DFT results

| Compound | Symmetry | Case | observed | Method | Remark | Result |
|---|---|---|---|---|---|---|
| alpha-Fe2O3 | R-3c | spins alternating (10-10) planes | Fe2O3 (hematite (corundum type), R-3c): band gap = 2.0 eV (literature experiment) | HSE06 | - | computed bandgap 2.94 eV |
| rock-salt cadmium(II) sulfide | Fm-3m | +4.5% biaxial strain in the (001) plane | unstrained CdS (P63mc): band gap = 2.4 eV (295 K) | r2SCAN | - | computed min. direct gap 1.861 eV |
| zinc-blende boron monophosphide | - | - | volume = 11.77 Å³/atom (diffraction) | PBEsol | - | mean atomic volume 11.5 Å³/atom |
| ordered Ba0.5Sr0.5TiO3 | Pm | +1.6% biaxial strain in the (100) plane, other dimensions held | - | vdW-DF-cx | - | directionally averaged hole effective mass (harmonic mean) 1.232 m₀ |
| GdGa2AlO6 | Cm | - | - | PBEsol | - | average electron effective mass 0.31 m₀ |
| MoReS2Se2 | - | sheet | - | r2SCAN | doubtful | work function φ 4.81 eV |
| MgZn5O6 | P3m1 | +2% biaxial strain in the (0001) plane, other dimensions held | - | PBE+D3 | doubtful: the differences between the cells may be largely numerical noise or rounding | directionally averaged hole effective mass (harmonic mean) 0.642 m₀ |
| B1 titanium(IV) carbide | - | - | formation enthalpy = -0.959 eV/atom (NaCl type, 298 K) | r2SCAN | - | heat of formation -1.04 eV/atom |